[HSE06] Pb4SrSe4S [Immm, orthorhombic], (100)-plane biaxial strain: -3%: computed smallest direct gap = 1.079 eV, energy relative to the unstrained cell = 17.84 meV/atom, mean in-plane stress, positive in tension = -3.286 GPa
[HSE06] NaCl (sodium chloride) [R3m, rhombohedral], (11-20)-plane biaxial strain: +3%: computed smallest direct gap = 6.166 eV; vs measured: unstrained NaCl (Fm-3m): band gap 8.5 eV
[SCAN+rVV10] Al3In2BN6 [R3, rhombohedral]: computed smallest direct gap = 1.895 eV
[DD-r2SCANH] ScYO4 [Cm, monoclinic], (001)-plane biaxial strain: -1%: computed smallest direct gap = 6.419 eV
[LDA] CdZrN2 [I41/amd]: computed smallest direct gap = 1.534 eV
[r2SCAN+D3(BJ)] PtHfS4 [P1, triclinic]: computed smallest direct gap = 1.222 eV
[HSE06] HfZr2S2Se4 [P3m1, trigonal], (0001)-plane biaxial strain: -1.5%: computed smallest direct gap = 1.643 eV, median energy of the optical transitions = 4.128 eV
[PBEsol+D3(BJ)] 4H-silicon carbide, P63mc before relaxation: computed smallest direct gap = 3.242 eV; vs measured: SiC (cubic, F-43m): smallest direct gap 6.0 eV (300 K)